DFT results

crystal & space group & case & experiment & theory & remark & result \\
\hline
GeSi2 & P-3m1 & biaxially strained by -3% in the (0001) plane & - & GFN1-xTB (tight binding) & - & volume 22 Å³/atom \\
Sn3SbO4F3 & R3 & - & - & B1WC & - & computed band gap 3.5 eV \\
ordered HgSe0.75Te0.25 & Amm2 & - & - & PBEsol & - & volume 30 Å³/atom \\
ordered GaP0.6As0.4 & C2 & - & - & PBEsol & - & lowest optical phonon at the zone centre (negative if imaginary) 96.71 cm⁻¹ \\
Ga5IrTi3 & P-62m & using the Zr3IrGa5 cell parameters & - & LDA & - & density of states within about 0.2 eV of the Fermi level 0.722 states/eV per atom \\
RuAgGaAl & F-43m & - & - & r2SCAN & - & density 8.728 g/cm³; mean distance to the nearest neighbour 2.663 Å; lattice constant a 6.150 Å; mean distance from the Ag site to its 8 nearest neighbours 2.663 Å \\
Sc2TaAsO8 & Cmmm & - & - & HSE06 & - & mean electron effective mass 0.73 m_e \\
FeCaSrBaS6 & F-43m & - & - & r2SCAN & without LO-TO splitting & highest zone-center phonon frequency 387 cm-1 \\
Hg5SSeTe3 & R3m & - & - & HSE06 & - & computed band gap 0.0 eV \\
Li4OBr2 & I4/mmm & +2.25% uniaxial strain along [110] & - & LAK & - & volume 16 Å³/atom \\
wolfram & Im-3m & uniaxially strained by +1% along [111] & W (Im-3m): product of resistivity and mean free path = 10.1 10⁻¹⁶ Ω m² (film, by Fuchs' model, Fuchs-Sondheimer fit of resistivity against thickness); unstrained W (Im-3m): plasma energy = 7 eV (infrared surface-wave interferometry), plasma energy = 6.2 eV (295 K, Drude fit) & r2SCAN & - & density of states within about 0.2 eV of the Fermi level 0.400 states/eV per atom; mean Fermi velocity 8.557 10⁵ m/s; Drude plasma energy (mean over directions) 7.486 eV; Drude plasma energy (in the basal plane) 7.506 eV; Drude plasma energy (along c) 7.447 eV; resistivity times mean free path, ρλ (mean over directions) 8.957 10⁻¹⁶ Ω m² \\
ordered BaSi0.5Ge0.5Se3 & C2 & - & - & LDA & - & mean electron effective mass 0.33 m_e \\